At the GGA-PBEsol level, TiCrTc₂ (No. 225) shows a mean atomic volume of 13 Å^3/atom.

At the r²SCAN level, thorium tetraboride (No. 127) shows a mean atomic volume of 11 Å^3/atom. In the lab, ThB4 (P4/mbm) shows a volume of 10.83 Å³/atom (diffraction).

According to HSE, Tl₄GaSi₃Te₉ (No. 166) has a calculated smallest direct band-gap energy Eg,dir of 0.82 eV.

According to r2SCAN+rVV10, titanium(IV) pyrophosphate (No. 7) has a shear elastic modulus of 35 GPa and an E-modulus of 89 GPa.

According to PBEsol, with HSE06's band energies, CdIn₂SiP₄ (No. 121) (carriers: electrons) has an acoustic phonon contribution to electron resistivity (to the nearest 5%) of 5 % and an n-type density-of-states effective mass from HSE06 bands of 0.15 m_0.

At the r²SCAN level, Ra₃GaN₃ (No. 14) shows a magnetic moment per atom of 0.0 μB per atom.

At the r²SCAN level, Mg4B6O13 (I-43m) shows a heat of formation of -2.8 eV atom⁻¹.

According to r2SCAN+rVV10, the (001) face of KTlGa₂Te₃ (No. 12) (remark: may be polar) has a surface energy per unit area of 0.6 J m-2.

At the r²SCAN level, B5CN4 (I-4m2) shows a magnetic moment per atom of 0.0 μB per atom.

According to r2SCAN, from the Fermi surface, B2 W₀.₅Mo₀.₅ has an average Drude plasma frequency of 7.28 eV.

According to r²SCAN, ScZr2B2N2 (R-3m) has a heat of formation of -1.6 eV atom⁻¹.

At the r2SCAN+U level, Ag2CuO4 (I41/a) shows a B0 of 45 GPa.

According to r²SCAN, BeB₂C₂ (No. 59) has a heat of formation of -0.1 eV atom⁻¹.

At the r²SCAN level, RbAu₅ (No. 191) shows a mean atomic volume of 22 Å^3/atom. Measurements on it find a volume of 21.29 Å³/atom (diffraction).

At the r2SCAN+rVV10 level, antimony thiophosphate (No. 5) shows a shear elastic modulus of 8 GPa and an E-modulus of 23 GPa.

According to r²SCAN, L12 Pd₃Sn has a heat of formation of -0.5 eV atom⁻¹.

At the r²SCAN level, Au₅CdSi (No. 123) shows a charge-current spin polarization Pj (majority spin positive) of 0.00 %, a lowest intraband plasma frequency over all polarization directions of 7.18 eV, a maximum plasma frequency over all directions of 7.31 eV, a resistivity scaling figure of merit ρ0 × λ of 10.7 10⁻¹⁶ Ω m², a resistivity × electron MFP, best axis of 10.7 10⁻¹⁶ Ω m² and a ρλ along the worst axis of 10.9 10⁻¹⁶ Ω m².

According to r²SCAN, LiTiPdIn (F-43m) has a B0 of 115 GPa.

According to HSE, barium platinate (No. 185) has a heat of formation of -1.6 eV atom⁻¹.

According to r²SCAN, MgSc₂O₄ (No. 74) has a heat of formation of -3.4 eV atom⁻¹.

According to r²SCAN, KMoF4 (P21/c) has a heat of formation of -2.8 eV atom⁻¹.

According to r2SCAN+rVV10, the (110) face of ordered Hg₀.₂₅Cd₀.₇₅Te (No. 215) has a surface energy per unit area of 0.3 J m-2.

At the r²SCAN level, Pd₅InAs (No. 123) shows a room-temperature resistivity of 13 μΩ cm.

At the r2SCAN+U level, the (121) surface of Cu4WO5 (I-4) (remark: may be polar) shows a surface energy per unit area of 0.7 J m-2.